First-principles data

* molybdenum ditelluride (space group P-6m2, No. 187), 2D slab, 2 layers: HISS+SOC calculated band gap 1.21 eV [experimental value: MoTe2 (2H, P63/mmc): optical gap = 0.96 eV (few layers, film, 3 layers, 8 K, FTIR transmittance)]
* ruthenium monoboride, (11-20)-cut slab, about 7 Å thick, with Fe for the outermost Ru: DFT-HSE06 calculated band gap 0.00 eV
* ZrCoSi (space group P4/nmm), (100) surface, 16.7 Å film: r²SCAN+rVV10 calculated band gap 0.00 eV
* Ag2Sn3Se8 (space group C2/m): DFT-HSE06 calculated band gap 0.00 eV
* Ti-Nb-Ga compound TiNb2Ga2 (space group P4/mbm, No. 127), (101) slab, 12.4 Å film: DFT-HSE06 calculated band gap 0.00 eV
* K3Pb2Cl8 (potassium lead chloride) (space group P-1, No. 2): DFT-r2SCAN calculated band gap 0.00 eV
* TaNbC (tantalum niobium carbide) (space group P3m1, No. 156): DFT-HSE06 calculated band gap 0.00 eV
* As4 Bi1 La5(110) surface (space group I4/mmm, No. 139), 6.2 Å film: DFT-HSE06 calculated band gap 0.32 eV
* niobium diphosphide(010) surface (space group C2/m, No. 12), 9.7 Å film: DFT-HSE06 calculated band gap 0.00 eV
* NbRhPt3 (space group Cmcm): r²SCAN-L calculated band gap 0.00 eV
* Sc-Ti-Rh compound ScTi4Rh5 (space group P4/mmm, No. 123), (110) slab, 8.4 Å film: DFT-HSE06 calculated band gap 0.00 eV
* SrBiAs (strontium bismuth arsenide) (space group Cmcm, No. 63), (001) slab, 6.5 Å film: r²SCAN+D3(BJ)+SOC calculated band gap 0.00 eV